Simulation summary

Calculations on tetragonal intermetallic CaRhGa3 [I4mm] with optB88-vdW yield a density of states within about 0.2 eV of the Fermi level of 0.508 states/eV per atom. With PBEsol, we obtain for orthorhombic Ag2GeSTe2 [Cmc2_1] a shear modulus (Hill average) of 13.67 GPa, a Young's modulus (Hill average) of 37.65 GPa, a Poisson's ratio (Hill average) of 0.377, a longitudinal speed of sound in a polycrystal of 3.419 km/s, a transverse speed of sound in a polycrystal of 1.521 km/s and an elastic Debye temperature of 170.4 K. Calculations on orthorhombic ZrGeO4 (zirconium germanate) [Cmmm] ([100] axis strained uniaxially by -1.5%) with r2SCAN yield a computed smallest direct gap of 2.007 eV. With PBEsol0, we obtain for monoclinic PbMn2I6 (lead manganese iodide) [C2/m] a computed band gap of 3.90 eV. Calculations on rhombohedral GeSi6C [R3m] with HSE06 yield a density of states within about 0.2 eV of the Fermi level of 0.022 states/eV per atom. With HSE06, we obtain for In4GeSb2Se [I-42m] a formation energy of -0.24 eV per atom. With vdW-DF-cx, we obtain for trigonal Sn6SSeTe4 [P3m1] (remark: doubtful: the gap is so narrow that the bands may be inverted) an electron effective mass of 0.17 electron masses. Calculations on orthorhombic ordered Si0.5Ge0.5O2 [C222_1] with PET-OMAD-S (machine-learned potential) yield a volume of 14.6 Å³ per atom. With PBEsol+DMFT, we obtain for CuF3 [P6322] (-3% biaxial strain in the (10-10) plane, other dimensions held) a largest lasting moment of a d shell in the paramagnet of 1.777 μB and a largest instantaneous moment of a d shell of 1.829 μB. Experimentally, GaAs (F-43m) has a volume of 22.59 Å³/atom (diffraction). Calculations on ZB gallium arsenide with PBEsol yield a volume of 22.7 Å³ per atom. Calculations on tetragonal intermetallic TaNbWCu [P4mm] with SevenNet-0 (machine-learned potential) yield a formation energy of 0.04 eV per atom. Calculations on trigonal ordered PtSi0.5Ge1.5 [P3m1] with HSE06 yield a volume of 21.4 Å³ per atom. With SCAN0, we obtain for orthorhombic Cs2TlCl3 (cesium thallium chloride) [Immm] ((001)-plane biaxial strain: +0.75%) a computed band gap of 5.94 eV. Calculations on ZrGeSb [P4/nmm] (-1% uniaxial strain along [001]) with HSE06 yield a lowest optical phonon at the zone centre (negative if imaginary) of 102.0 cm⁻¹. Calculations on hexagonal intermetallic ZrPtAl [P-62m] with r2SCAN (remark: doubtful: it relaxed to a cell whose proportions differ from the given one's by over 8%) yield a formation energy of -1.15 eV per atom. Calculations on monoclinic ordered Cs0.5K1.5AuBi [Pm] with PBEsol yield a volume of 36.4 Å³ per atom.